Simulation summary

- tetragonal SrMgO₂ (I4₁/amd): PBEsol volume 13.4 Å3/atom
- rhombohedral MgLaAg₂ (R3̄m): PBEsol volume 23.1 Å3/atom
- C15 NbCo2 (Fd-3m), +2% biaxial strain in the (001) plane: BLYP volume 13.5 Å3/atom [experimental value: unstrained NbCo2 (Fd-3m): volume 12.95 Å³/atom (diffraction)]
- Ti4RhPd (P4/mmm), -2% biaxial strain in the (001) plane: r²SCAN volume 15.4 Å3/atom
- rhombohedral Zr₃ON (R3̄): HSE06 volume 14.2 Å3/atom
- CaO2 (C2/c), +1% uniaxial strain along [010]: PET-MAD-S 1.6 (machine-learned potential) volume 12.4 Å3/atom
- monoclinic CdGaSbTe (Cm): r²SCAN volume 31.8 Å3/atom
- monoclinic CsAgAlF₆ (C2): SOGGA volume 18.2 Å3/atom [experimental value: CsAgAlF6 (Pnma): volume 15.37 Å³/atom (diffraction)]